Simulation summary

Compound  Space group  Method  Remark  Result  measured
YNi2Si2  #139  r2SCAN  -  atomic volume 15 Å^3/atom  volume 14.97 Å³/atom (diffraction)
P-3m1 MgBr2(0001) on P-3m1 AgScSe2(0001), fit 2  -  r2SCAN+rVV10 with HSE06 band edges  -  valence band offset Ev(MgBr2) − Ev(AgScSe2) -4.30 eV; conduction band offset Ec(MgBr2) − Ec(AgScSe2) -0.192 eV  -
monoclinic MoO2(010)/TiO2(100) (P42/mnm) interface  -  r2SCAN+rVV10  -  minimum interfacial distance 1.79 angstrom; dipole-induced potential shift at the interface 0.551 eV  -
Pt(100)/ZnGa2Te4(100) interface  -  r2SCAN+rVV10  -  minimum interfacial distance 2.41 angstrom; dipole-induced potential shift at the interface 0.342 eV  -
Li3Sb(111) with a ZrB2(10-11) overlayer  -  r2SCAN+rVV10 with HSE06 band edges  this method failed a lab check: a barrier's change between two metals on one substrate  electron barrier height 0.825 eV; hole barrier height 0.204 eV  -
P4mm PbTiO3(100) on P-4m2 InGaAs2(100) [zincblende (110)]  -  r2SCAN+rVV10  -  ideal work of separation 0.698 J/m^2; minimum interfacial distance 2.22 angstrom; dipole-induced potential shift at the interface -0.306 eV  -
Pd4Se(110)/SnO2(101) interface, lattice match 2  -  r2SCAN+rVV10  -  minimum interfacial distance 2.11 angstrom; dipole-induced potential shift at the interface -1.41 eV  -
La2Zr2Cu2O  I4/mmm  r2SCAN  -  −ΔE for reaction with Mg(s) 0.25 eV per Mg atom; first-stage gravimetric Mg uptake capacity 2.6 %  -
Zr(0001) on a Sr-terminated SrZrO3(101) substrate  -  r2SCAN+rVV10  -  interface distance d_int 2.61 angstrom  -
Y2O2(O2)  #157  r2SCAN  -  mass density 5.16 g cm⁻³; decomposition energy ΔEd (compound minus competing phases) 38 meV per atom; cohesion energy 6.46 eV/atom  -
TiN(001) on a CaWO4(112) substrate  -  r2SCAN+rVV10  -  interface distance d_int 1.97 angstrom  -
ZrN(100)/1L-HfS2  -  r2SCAN+rVV10 with HSE06 band edges  this method failed a lab check: a barrier's change between two contacts, against spectra  electron barrier height 0.216 eV; hole barrier height 1.84 eV  -
Ga(010)/1L-GaSe  -  r2SCAN+rVV10 with HSE06 band edges  this method failed a lab check: a barrier's change between two contacts, against spectra  electron barrier height 1.03 eV; hole barrier height 1.96 eV  -
Hf2OsZn  #123  r2SCAN  -  bulk modulus B 171 GPa  -
P63/mmc Zn(0001) on F-43m NdPdBi(110)  -  r2SCAN+rVV10  this method failed a lab check: work of separation  ideal work of separation 1.41 J/m^2  -
tetragonal barium yttrium tantalate  -  DD-RSH-CAM with spin-orbit coupling  -  computed excess of the smallest direct bandgap over the fundamental bandgap at the DD-RSH-CAM level 0.00 eV  -